Simulation summary

GGA-PBE run on TiZrBa2O6 (space group P4/mmm) finished: calculated band-gap energy = 2.18 eV; vs experiment: TiZrBa2O6 (alloy, Pm-3m): band gap 3.3 eV (diffuse reflectance)
r²SCAN run on CaCl2-type CaBr2 (space group Pnnm) finished: lowest zone-centre optic mode frequency (negative when imaginary) = 34.67 cm⁻¹
PET-MAD-S 1.6 (machine-learned potential) run on alpha-Ta2C (space group P-3m1), at 5 GPa finished: cell volume per atom = 13.5 Å3/atom; vs experiment: Ta2C (P-3m1) at ambient pressure: volume 13.77 Å³/atom (293 K, diffraction)
PW91 run on MnAl (space group Pm-3m) (remark: not the ground state) finished: calculated band-gap energy = 0.00 eV
GGA-PBE run on Ti2Mo2CN3 (space group Imm2) finished: cell volume per atom = 10.2 Å3/atom
GGA-PBEsol run on monoclinic K2TeCl6 finished: cell volume per atom = 29.5 Å3/atom; vs experiment: K2TeCl6 (Fm-3m): volume 28.96 Å³/atom (diffraction)
LDA run on high cristobalite (SiO2), -1.2% [111] uniaxial strain finished: lowest zone-centre optic mode frequency (negative when imaginary) = -101.8 cm⁻¹
GGA-PBEsol run on MnSrSb2 (space group I-4m2), pressure: 8 GPa finished: magnetic moment = 0.00 Bohr magnetons per atom
PBE+D3(BJ) run on MoNbSe2Te2 (space group P-6m2), pressure: 3 GPa finished: unit-cell parameter a = 3.340 Å, c-axis length = 13.13 Å, mass density = 7.878 g/cm³, mean distance to the closest neighbouring atom = 2.654 Å, minimum distance from Mo to its nearest neighbors = 2.536 Å, distance from Mo to its farthest first-shell neighbor = 2.536 Å
GFN1-xTB (tight binding) run on GeSi4C5 (space group R3m), -1.5% biaxial strain in the (0001) plane finished: harmonic average of the effective mass of holes over crystal directions = 0.884 m_0, strain energy = 7.910 meV atom⁻¹, mean in-plane stress σ∥ (positive = tensile) = -7.519 GPa
r²SCAN run on Al3InP2As2 (space group Pmm2), +1.6% [100] uniaxial strain finished: harmonic average of the effective mass of holes over crystal directions = 0.286 m_0, strain energy = 2.071 meV atom⁻¹, σ (uniaxial, tension positive) = 1.807 GPa
revPBE run on Ni finished: cell volume per atom = 11.1 Å3/atom; vs experiment: volume 10.94 Å³/atom (diffraction)
LDA run on alpha-WB (space group I4_1/amd), -1% (001) biaxial strain finished: density of states within about 0.2 eV of the Fermi energy = 0.299 states/eV per atom, strain energy = 4.183 meV atom⁻¹, mean in-plane stress σ∥ (positive = tensile) = -6.662 GPa
GGA-PBEsol run on Nb4AgLuO12 (space group P-1) finished: mass density = 4.525 g/cm³, mean distance to the closest neighbouring atom = 1.873 Å, unit-cell parameter a = 5.911 Å, unit cell dimension b = 7.400 Å, c-axis length = 7.603 Å, average of the 5 shortest interatomic distances from the Nb site = 1.948 Å
r²SCAN+D3(BJ) run on CuSe (space group P4/nmm) finished: cell volume per atom = 18.6 Å3/atom; vs experiment: CuSe (P63/mmc): volume 19.31 Å³/atom (diffraction)
GGA-PBEsol run on L12 MnNi3 finished: c12 = 159.3 GPa, c44 = 147.7 GPa, maximum local spin moment = 3.060 Bohr magnetons, isotropic Poisson ratio (VRH) = 0.277, longitudinal acoustic velocity (polycrystalline average) = 6.216 km/s, polycrystalline shear wave velocity = 3.453 km/s; vs experiment: ordered moment 3.2 μB (for Mn, ordered alloy)
PET-OMat-S+D3(BJ) (machine-learned potential) run on Rb3CsH4 (space group Pm-3m), +0.75% [110] uniaxial strain finished: cell volume per atom = 27.8 Å3/atom
PET-OMAD-S (machine-learned potential) run on InScY2N4 (space group R3m) finished: c44 = 86.76 GPa, isotropic Poisson ratio (VRH) = 0.258, longitudinal acoustic velocity (polycrystalline average) = 6.999 km/s, polycrystalline shear wave velocity = 3.995 km/s, elastic-constant Debye temperature TD = 561.5 K
PET-OMat-S (machine-learned potential) run on HfFe2BaO6 (space group P4/mmm) (remark: without LO-TO splitting) finished: highest-frequency Γ mode without LO–TO splitting = 796 cm⁻¹
GGA-PBEsol run on Co3LaB4O12 (space group R32), +1% (0001) biaxial strain finished: strain energy = 2.253 meV atom⁻¹, mean in-plane stress σ∥ (positive = tensile) = 4.169 GPa
LDA run on Ba2PCl (space group R-3m) (remark: doubtful) finished: static dielectric constant = 17.5
PBE+D3(BJ) run on β-InSe, +1.6% (0001) biaxial strain finished: lowest zone-centre optic mode frequency (negative when imaginary) = 16.73 cm⁻¹
LDA run on Ga3Ni12Hf (space group P4/mmm), +2% (001) biaxial strain (remark: doubtful) finished: density of states within about 0.4 eV of the Fermi energy = 0.763 states/eV per atom
PET-OMat-S+D3(BJ) (machine-learned potential) run on PtZrS4 (space group P2/m), -3% [010] uniaxial strain finished: strain energy = 8.030 meV atom⁻¹, σ (uniaxial, tension positive) = -4.376 GPa